First-principles data

With HSE06@PBE, we obtain for ordered Sn$_{0.5}$Si$_{0.5}$O$_{2}$ (space group Cmmm) a computed band gap of 4.04 eV. With HSE06@PBE, we obtain for a slab model of the (110) surface of InP (with a thickness of about 8 Å) a computed band gap of 1.93 eV. Experiment gives bulk MgSnN2 (alloy, Fm-3m) a band gap of 2.3 eV. Calculations on a (11-20) slab of MgSnN$_{2}$ (space group P3m1) (3.5 Å thick film) with vdW-DF2 yield a computed band gap of 1.27 eV. Calculations on TiNiGa (space group P-62m) with r2SCAN yield a computed band gap of 0.00 eV.